DFT results

Q: What does r²SCAN give for ZnRuY2 in P4/mmm, No. 123?
A: The average volume per atom is 21.2 Å³ per atom.

Task: estimate the r²SCAN result for Ba2SeTe in R-3m.
Answer: average volume per atom 40.2 Å³ per atom

Task: estimate the MACE-MPA-0+D3(BJ) (machine-learned potential) result for 4H-ZnS in P63mc.
Answer: average volume per atom 19.5 Å³ per atom
In the lab, it shows a volume of 19.81 Å³/atom (4-layer polytype, diffraction).

Q: What does r²SCAN give for zinc-blende cupric oxide (+1.2% axial strain in the [110] direction)?
A: The average volume per atom is 11.1 Å³ per atom.
When unstrained CuO (C2/c) is measured, the volume is 9.85 Å³/atom (diffraction).